(112̄0) HgZn₄S₅ surface (R3m), 7.7 Å film; DFT-PBEsol; IP: 5.96 eV
hexagonal Gd2O3 (P-3m1), (0001) surface, 5.8 Å film; DFT-PBEsol; conduction band minimum below the vacuum level: 2.92 eV; vs expt.: Gd2O3 (Ia-3): electron affinity = 2.5 eV
1T'-molybdenum ditelluride; SevenNet-0 (machine-learned potential) (remark: doubtful: it includes the strain energy of another functional's geometry); formation energy from the elements: -0.34 eV atom⁻¹; vs expt.: formation enthalpy = -84 kJ/mol (powder, 298.15 K, quoted from O'Hare and Hope)
(101̄0) Sc₂InN₃ surface (P3̄m1), 8.5 Å film; DFT-PBE; nearest-neighbor distance averaged over all atoms: 2.095 angstrom; film thickness (nucleus to nucleus): 7.306 angstrom; shortest interatomic distance: 2.000 angstrom